First-principles data

ordered PdSe₁.₅S₀.₅ in P2₁
functional: HSE06
calculated band gap: 0.7 eV

LuMg₃S₅Tl in Pmm2
functional: HSE06 with spin-orbit coupling
calculated band gap: 2.0 eV

B2O3 in Fmm2
functional: HSE06
calculated band gap: 7.2 eV
experimental value: B2O3 (amorphous): optical gap = 7.2 eV

BLi₅O₄ in Cmcm
functional: HSE06
calculated band gap: 7.5 eV

AgRbS in P6₃/mmc
functional: HSE06
calculated band gap: 1.4 eV

CdK₄S₄Zn in I222
functional: HSE06
calculated band gap: 3.5 eV

AlNbO₄ in F4̄3m
functional: HSE06
calculated band gap: 6.6 eV

CsLu5Se8 in C2/m, start: r²SCAN
functional: GW (G0W0@r²SCAN)
calculated band gap: 3.0 eV

CuOSeY in R3̄m
functional: r²SCAN+rVV10
calculated band gap: 0.5 eV
experimental value: CuOSeY (P4/nmm): optical gap = 2.58 eV (polycrystal, bulk)

defect chalcopyrite CdGa2S4 in I-4
functional: HSE06
calculated band gap: 3.4 eV
experimental value: band gap = 3.44 eV (298 K, direct; nature of gap disputed, absorption)

CaRh2B2 in Fddd
functional: HSE06
calculated band gap: 0.0 eV

Ag₃KS₂ in P3̄m1
functional: HSE06
calculated band gap: 2.4 eV

Ba(OH)Cl in Pnma
functional: HSE06
calculated band gap: 6.7 eV

TlBa2BiTe4 in C2/m
functional: HSE06
calculated band gap: 1.4 eV

Co₄InLu in F4̄3m
functional: r2SCAN
calculated band gap: 0.0 eV

KN3 in P3121
functional: HSE06
calculated band gap: 6.1 eV

o-B₆S
functional: HSE06
calculated band gap: 3.9 eV

Al₂BeRh₄Zn in I4/mmm
functional: r2SCAN
calculated band gap: 0.0 eV

Al₄C₅Si₂ in R3̄m
functional: PBE
calculated band gap: 1.0 eV

AuKSe₂ in P2/m
functional: HSE06
calculated band gap: 0.5 eV

BeGaNi₃Sc in R3m
functional: r2SCAN
calculated band gap: 0.0 eV

CrGa₂Se₄ in I4̄
functional: PBE
calculated band gap: 0.0 eV

Fe₂O₄V in R3m
functional: r²SCAN+U
calculated band gap: 0.5 eV

ordered Hg₀.₈Cd₀.₂O in C2
functional: HSE06+D3
calculated band gap: 1.6 eV

AsLiSe₂ in Cc
functional: HSE06
calculated band gap: 1.2 eV
experimental value: band gap = 1.11 eV (powder)

Hf2GeO6 in C2/c
functional: GW (G0W0@r²SCAN)
calculated band gap: 6.4 eV

O₂V in P2₁/c
functional: r²SCANh
calculated band gap: 1.4 eV
experimental value: band gap = 0.6 eV

IrO₄Pt in I4₁md
functional: r2SCAN
calculated band gap: 0.0 eV

Li3B2Cl9 in P-1
functional: r2SCAN
calculated band gap: 3.9 eV

CaKSb in F4̄3m
functional: HSE06
calculated band gap: 2.2 eV

CuI₆InRb₂ in I4
functional: r²SCAN+rVV10
calculated band gap: 0.2 eV

InLaZn in P6₃/mmc
functional: r2SCAN
calculated band gap: 0.0 eV